Calculated properties

When unstrained BaZrO3 (cubic perovskite, Pm-3m) is measured, the smallest direct gap is 4.86 eV (UV-visible transmittance). When tetragonal BaZrO3 (I4/mcm) (sheared by +2.25% between the [100] and [001] axes) is calculated with GW (G0W0 from r2SCAN), the calculated smallest direct gap is 4.916 eV and the median energy of the optical transitions is 10.05 eV.